Calculated properties

Q: What does r²SCAN give for Ta3B2 (No. 127) (uniaxial strain ε = +1.5% along [100])?
A: The c-axis length is 3.279 Å, the crystal density is 14.73 g/cc, the average nearest-neighbor distance is 2.244 Å, the shortest Ta–neighbor distance in the first coordination shell is 2.447 Å, the longest Ta bond length in the first coordination shell is 2.831 Å and the avg. transverse strain ε_T is -0.299 %.
In experiments on unstrained Ta3B2 (P4/mbm), the density is 15 g/cm³ (X-ray). In experiments on unstrained Ta3B2 (tetragonal, P4/mbm), c = 3.284 Å.

Task: estimate the GGA-PBEsol result for ZrCo7 (No. 225).
Answer: density of electronic states g(E) within roughly 0.2 eV on either side of the Fermi level 1.222 states/eV per atom, spin polarization near the Fermi level -53.88 %, modulus of rigidity (Hill average) 82.37 GPa, aggregate Young's modulus Y (VRH) 217.0 GPa, elastic stiffness constant C11 256.7 GPa and elastic stiffness constant C12 168.7 GPa

Task: estimate the r²SCAN result for PbZrO3 (No. 148) (uniaxial strain ε = +1.5% along [0001]).
Answer: mean atomic volume 17.5 Å^3/atom
In the lab, unstrained PbZrO3 (Pbam) shows a volume of 14.27 Å³/atom (100 K, diffraction).

Task: estimate the HSE result for IrCo2CuAl4 (No. 166).
Answer: formation energy from the elements -0.51 eV atom⁻¹

Q: What does TM give for V6PdGa (Pm-3) (remark: doubtful: the cell isn't fully relaxed)?
A: The mean atomic volume is 13.5 Å^3/atom.

Q: What does r2SCAN+rVV10 give for hexagonal SrNiO3 (No. 194) (uniaxial strain ε = -3% along [1-100])?
A: The mean atomic volume is 11.5 Å^3/atom.

Q: What does B1WC give for Cs2MnF5 (No. 123) (+1.5% (001) biaxial strain) (remark: not the ground state; doubtful)?
A: The calculated E_gap is 2.56 eV.

Task: estimate the HSE result for CuFeBr2I2 (P1) (-1% biaxial strain in the (010) plane).
Answer: calculated E_gap 2.01 eV